{"formula": "CrTa3C4", "sg": "P4/mmm, No. 123", "case": "Cr-site Mo, substituted fraction x = 1/4", "xc": "PBEsol+DMFT", "largest lasting moment of a d shell in the paramagnet [μB]": 1.614, "largest instantaneous moment of a d shell [μB]": 2.381}
{"formula": "awaruite (FeNi3)", "case": "Fe-site Ge, substituted fraction x = 1/8", "xc": "PBEsol+DMFT", "largest lasting moment of a d shell in the paramagnet [μB]": 2.564, "largest instantaneous moment of a d shell [μB]": 2.778}
{"formula": "TaN", "sg": "I4_1md, No. 109", "case": "(110) facet, 5.1 Å thin film", "xc": "MS0", "electron affinity [eV]": 2.80}
{"formula": "BiCu2O4", "sg": "C2/c, No. 15", "xc": "HISS", "largest spin moment on one atom [μB]": 0.725}
{"formula": "ScYN2", "sg": "I4_1/amd, No. 141", "case": "(110) facet, 13.3 Å thin film", "xc": "PBEsol", "surface energy [J/m²]": 2.30}
{"formula": "CuScBaTe3", "sg": "P2_1/m, No. 11", "case": "(010) facet, 8.5 Å thin film", "xc": "r²SCAN", "ionization energy [eV]": 4.82}
{"formula": "ZnRu2W", "sg": "Fm-3m, No. 225", "case": "(110) facet, 8.6 Å thin film", "xc": "vdW-DF3-opt1", "density of states within about 0.2 eV of the Fermi level [states/eV per atom]": 0.631}
{"formula": "PtBi2", "sg": "P-3m1", "case": "neutral Pt interstitial, 27-atom cell, Bi-rich", "xc": "MACE-MPA-0 (machine-learned potential)", "remark": "doubtful: it relaxed to a cell whose proportions differ from the given one's by over 8%", "formation energy [eV]": 0.41}
{"formula": "BaSr2IrO6", "sg": "C2/m", "xc": "PBEsol", "magnetic moment [μB per atom]": 0.29}
{"formula": "Hf3CoSi3", "sg": "C2/m", "case": "As substituting for Si (next to 3 Co, 5 Hf and 1 Si), 1 in 18", "xc": "r²SCAN+SOC", "density of states within about 0.4 eV of the Fermi level [states/eV per atom]": 0.471}
{"formula": "SnCa2O4", "sg": "Pbam, No. 55", "xc": "r²SCANh", "calculated widest gap near the Fermi level [eV]": 4.401, "calculated gap between filled and empty levels [eV]": 4.401, "observed": "band gap = 5.05 eV"}
{"formula": "TaSn2VTe2Se6", "sg": "Pm, No. 6", "xc": "HSE06+D3(BJ)", "calculated band gap [eV]": 0.00}
{"formula": "MoTiV2O8", "sg": "Immm, No. 71", "xc": "CHGNet 0.3.0 (machine-learned potential)", "bulk modulus [GPa]": 184}
{"formula": "Ag2BaGeS4", "sg": "I222, No. 23", "case": "(100) facet, 10.0 Å thin film", "xc": "PET-OMat-S (machine-learned potential)", "surface energy [J/m²]": 0.29}
{"formula": "CaAu2Si2", "sg": "Fmmm", "xc": "PET-OMat-S (machine-learned potential)", "volume [Å³ per atom]": 19.4, "observed": "CaAu2Si2 (I4/mmm): volume = 18.70 Å³/atom (diffraction)"}
{"formula": "Ta4N5", "sg": "I4/m, No. 87", "case": "Ta-site Sb, 25% Sb substitution", "xc": "rSCAN", "density of states within about 0.4 eV of the Fermi level [states/eV per atom]": 0.234}